Computed values

When CuAlO2 (R-3m) is measured, the density is 5.06 g/cm³ (delafossite). When delafossite cuprous aluminate in No. 166 is calculated with r²SCAN, the mass per unit volume is 5.14 g cm⁻³, the E_compound − E_competing phases is -30 meV atom⁻¹ and the cohesive energy of the solid is 5.58 eV atom⁻¹.
When YNi3Ge2 in P6/mmm is calculated with r²SCAN, the majority-minus-minority spin polarisation of the current is 0.0 %, the ωp,min over all directions is 3.72 eV, the ωp (maximum over directions) is 5.96 eV, the ρλ is 11.7 10⁻¹⁶ Ω m², the bulk resistivity × electron MFP along the best axis is 8.5 10⁻¹⁶ Ω m² and the resistivity times electron mean free path along the axis where the product is largest is 14.4 10⁻¹⁶ Ω m².
Measurements on BiSeI (Pnma) find a highest zone-centre phonon of 181 cm⁻¹ (film, Raman). When bismuth selenoiodide (BiSeI) in No. 59 is calculated with r2SCAN+rVV10 (remark: without LO-TO splitting), the highest optical phonon frequency at Γ is 148 1/cm.
In experiments on InTeI (monoclinic, P21/c), the density is 5.07 g/cm³ (experimental density, not X-ray). When InTeI in No. 29 is calculated with HSE06+D3, the calculated smallest direct gap is 2.48 eV, the mass per unit volume is 5.45 g cm⁻³ and the E_compound − E_competing phases is 8 meV atom⁻¹.
We ran anisotropic Eliashberg theory in PBEsol on HfSb2 in I4/mcm and found that its anisotropic Eliashberg Tc is 0.0 K.
We ran r²SCAN on Cu3Sr2Li8N5 in No. 65 and found that its calculated Eg is 0.09 eV.
When ZnHfAs2 in No. 156 is calculated with r2SCAN+rVV10, the average volume per atom is 21.2 Å3/atom.
When AgRbTe in No. 198 is calculated with r²SCAN, the maximum eigenvalue of the hole effective-mass tensor is 1.33 m_0, the hole density-of-states effective mass is 6.42 m_0, the splitting between the top two valence bands at the VBM is 0.33 eV and the smallest separation ΔE_min to the next band for near-edge hole states is 0.00 eV.
We ran r²SCAN on HfY2N3 in No. 71 and found that its ΔHf is -1.96 eV atom⁻¹.
We ran the Wannier-Mott model (on r2SCAN's masses and permittivity) on BiZnCaSrAs in No. 36 and found that its excitonic binding energy EB from the Mott–Wannier model is 0.007 eV and its exciton radius in the hydrogenic Wannier-Mott model is 92.4 Å.
We ran PET-MAD, in a cluster expansion on structures that the potential relaxed and DFT didn't on AgLaLi2 in No. 63 (pair: Ag Li) and found that its disordering temperature T_dis (MLIP-CE) is 764 K, its temperature of complete disorder from a cluster expansion fitted to a machine-learned potential is 1926 K, its anti-site defect concentration at T = 1000 K (MLIP-trained CE) is 44.4 % and its ordering energy from an MLIP-based cluster expansion is 37 meV atom⁻¹.
We ran r²SCAN on BaTeO3 in R3m and found that its magnetic moment is 0.00 Bohr magnetons per atom.
When Th2BiAsN2 in No. 115 is calculated with r2SCAN+rVV10, the mass per unit volume is 9.47 g cm⁻³, the cohesive energy of the solid is 6.15 eV atom⁻¹ and the DOS at EF is 0.141 per eV per atom.
We ran rev-vdW-DF2 on InAlS2 in I4/mcm and found that its ΔHf is -0.92 eV atom⁻¹.
When K2Na2BaSb2 in R3m is calculated with r2SCAN+rVV10, the magnetic moment is 0.00 Bohr magnetons per atom.
When scandium carbodiimide (Sc2(CN2)3) in No. 12 (gap: HSE06, wavelength: 589, thickness: 500) is calculated with an independent-particle absorption spectrum (r2SCAN, shifted to HSE06's gap), the νd is 17.8.